DFT results

- Ni8 Si1 (I4/mmm, #139): r2SCAN meta-GGA cell volume per atom 10.5 Å^3/atom
- ordered Ga0.5Al1.5Te3 (P-1, #2): r2SCAN meta-GGA cell volume per atom 35.0 Å^3/atom
- O1 Si1 Sr3 (P6_3/m, #176), without spin polarization: HSE06 hybrid DFT cell volume per atom 26.0 Å^3/atom; vs expt.: O1 Si1 Sr3 (Pnma): volume 25.54 Å³/atom (diffraction)
- lead monosulfide (P-6m2, #187): r2SCAN meta-GGA cell volume per atom 26.8 Å^3/atom; vs expt.: PbS (Fm-3m): volume 26.15 Å³/atom (diffraction)
- Mg2SeS (R-3m): r²SCAN+rVV10 cell volume per atom 18.8 Å^3/atom
- Na3Mo8N12 (C2/m): r2SCAN meta-GGA cell volume per atom 10.6 Å^3/atom
- P2 S27 Ti13 (P3, #143): HSE06+D3 cell volume per atom 17.8 Å^3/atom
- Ba2 S3 Sc1 (C2/m, #12): r²SCAN+rVV10 cell volume per atom 26.2 Å^3/atom